Computed values

PBEsol predicts that trigonal Li2ZrF6 [#162] has a volume per atom of 11.0 Å3/atom. As measured, it has a volume of 11.12 Å³/atom (diffraction).
r2SCAN predicts that wurtzite ZnS [#186] (-1% biaxial strain parallel to (0001)) has a volume per atom of 19.3 Å3/atom. In the lab, unstrained ZnS (P63mc) shows a volume of 19.81 Å³/atom (diffraction).
rigid-ion Morse (force field) gives monoclinic Si2GeO6 [#5] a volume per atom of 13.7 Å3/atom.
r2SCAN+D3(BJ) gives CdI2-type MgCl2 a volume per atom of 22.0 Å3/atom. Experiment gives it a volume of 22.68 Å³/atom (diffraction).
LDA predicts that rhombohedral Se [#148] has a volume per atom of 24.7 Å3/atom. In experiments on Se (R-3), the volume is 27.51 Å³/atom (diffraction).
PET-OMat-S (machine-learned potential) predicts that rhombohedral Li2NbBiO6 [#146] has a volume per atom of 12.4 Å3/atom.
GFN1-xTB (tight binding) gives cubic TiO2 [#227] (under 1.5 GPa pressure) a volume per atom of 20.7 Å3/atom. When TiO2 (P42/mnm) at ambient pressure is measured, the volume is 10.38 Å³/atom (diffraction).
r2SCAN gives Sr2HfTiO6 [Pmm2] (+3% biaxial strain in the (010) plane) a volume per atom of 13.6 Å3/atom.
PET-OMat-S (machine-learned potential) predicts that rhombohedral Li2Sn2C3 [#160] (under 6 GPa pressure) has a volume per atom of 13.5 Å3/atom.
PBEsol gives trigonal ZrSi3C4 [#156] a volume per atom of 11.7 Å3/atom.
PBE+D3(BJ) predicts that zinc blende CdSe has a volume per atom of 28.6 Å3/atom. In experiments on CdSe (P63mc), the volume is 28.05 Å³/atom (diffraction).
PBEsol predicts that hexagonal SiC [#187] has a volume per atom of 9.1 Å3/atom. In experiments on SiC (27-layer polytype, R3m), the volume is 10.34 Å³/atom (diffraction).